{"compound": "antifluorite lithium telluride", "method": "HSE06", "calculated band gap [eV]": 3.18}
{"compound": "rhombohedral germanium telluride", "method": "PBE+D3", "remark": "D3 may have made this false", "calculated band gap [eV]": 0.54, "lab value": "optical gap = 0.8 eV (crystalline, approximate absorption edge, probably Burstein-shifted above the true gap)"}
{"compound": "manganese(II) bromide", "space_group": "P-3m1", "method": "r2SCAN0", "calculated band gap [eV]": 6.02, "lab value": "MnBr2 (P-3m1): band gap = 5.1 eV (film, 2 layers, 1.7 K, scanning tunnelling spectroscopy)"}
{"compound": "Ag2PdO2", "space_group": "Immm", "system": "on the r2SCAN structure", "method": "r2SCAN with spin-orbit coupling", "calculated band gap [eV]": 0.25}
{"compound": "cubic double perovskite barium yttrium tantalate", "method": "r2SCAN+rVV10, corrected for spin-orbit coupling", "calculated band gap [eV]": 3.93, "lab value": "band gap = 4.6 eV (powder, diffuse reflectance)"}
{"compound": "lutetium manganite", "space_group": "P63cm", "method": "r²SCAN", "calculated band gap [eV]": 1.00, "lab value": "band gap = 1.1 eV (single crystal, onset of optical conductivity)"}
{"compound": "NH6AsO4", "space_group": "I-42d", "method": "HSE06+D3", "calculated band gap [eV]": 6.43}
{"compound": "BaHgS2", "space_group": "Pmc21", "method": "HSE06", "calculated band gap [eV]": 2.01}
{"compound": "Fe3Al2Si4", "space_group": "Cmcm", "method": "PBE0", "calculated band gap [eV]": 0.00}
{"compound": "alpha-Cs3Sb2Cl9", "space_group": "P321", "system": "on the r2SCAN+rVV10 structure", "method": "mBJ", "calculated band gap [eV]": 2.80, "lab value": "optical gap = 2.86 eV (single crystal, 295 K, UV-vis absorption edge)"}
{"compound": "wurtz-stannite Cu2CdSiS4", "system": "on the r2SCAN structure", "method": "r2SCAN's gap plus its shift to 300 K, by r2SCAN's harmonic phonons, and in part a learned potential's expansion of a structure that it relaxed and DFT didn't", "calculated band gap [eV]": 1.26, "lab value": "band gap = 2.45 eV (orthorhombic)"}
{"compound": "ZnSc2S4", "space_group": "Fd-3m", "system": "on the r2SCAN structure", "method": "LC-ωPBE", "calculated band gap [eV]": 6.27, "lab value": "band gap = 2.1 eV (spinel)"}
{"compound": "Ba2In2Se5", "space_group": "Pbca", "system": "on the r2SCAN+rVV10 structure", "method": "HSE06", "calculated band gap [eV]": 2.35}
{"compound": "Dy3Ga5O12", "space_group": "Ia-3d", "method": "HSEsol", "remark": "4f levels left out", "calculated band gap [eV]": 5.37}
{"compound": "CaZn2P2", "space_group": "P-3m1", "system": "on the r2SCAN structure", "method": "DD-r2SCANH with spin-orbit coupling", "calculated band gap [eV]": 1.60}
{"compound": "CsGdHgSe3", "space_group": "Cmcm", "method": "PBEsol", "calculated band gap [eV]": 1.35, "lab value": "band gap = 2.53 eV (orthorhombic, single crystal, (001) face)"}